Computed values

Crystal & Symmetry & Case & Method & Remark & Result & measured \\
\hline
Ag2Al2SSe3 & C2, no. 5 & +1.2% [100] uniaxial strain & r²SCAN & - & longest distance from S to its first shell of neighbours 2.545 Å; mean transverse strain -0.453 % & - \\
Fe7Al2 & P-3m1, no. 164 & - & GGA-PBEsol & - & transverse speed of sound in a polycrystal 3.295 km/s; elastic Debye temperature 487.7 K & - \\
Ta2VPt & P4/mmm, no. 123 & - & r²SCAN+SOC & - & formation energy -0.35 eV per atom & - \\
gamma-Ni2SiO4 & - & under biaxial strain of +3% in the (111) plane & HSE & without LO-TO splitting & highest zone-center phonon 822 cm⁻¹ & unstrained Ni2SiO4 (Fd-3m): highest zone-centre phonon = 848 cm⁻¹ (Raman) \\
AlB2-type TaB2 & P6/mmm, no. 191 & - & rev-vdW-DF2 & - & formation energy -0.69 eV per atom & formation enthalpy = -52 kcal/mol, or -0.752 eV/atom (hexagonal) \\
ScIrGa5 & P4/mmm, no. 123 & - & GGA-PBEsol & - & bulk modulus 107 GPa & - \\
ZrAgGe2 & P4/nmm, no. 129 & - & HSE & without LO-TO splitting & highest zone-center phonon 223 cm⁻¹ & - \\
CaHgC4N4S4 & I-4 & - & r²SCAN & doubtful: two programs disagree under PBEsol & lattice constant c 4.001 Å & - \\
TaS2F & Imma, no. 74 & - & r²SCAN+rVV10 & - & density of states within about 0.2 eV of the Fermi level 0.136 states/eV per atom & - \\
PdRh2 & Immm & - & WC & - & calculated band gap 0.00 eV & - \\
1T-PtS2 & P-3m1 & +1.12% shear strain between [1-100] and [0001] & HSE06+D3 & without LO-TO splitting & highest zone-center phonon 352 cm⁻¹ & PtS2 (P-3m1): highest zone-centre phonon = 343 cm⁻¹ (film, Raman) \\
InGaAlAs3 & Cm & - & GFN1-xTB (tight binding) & - & bulk modulus 60 GPa & - \\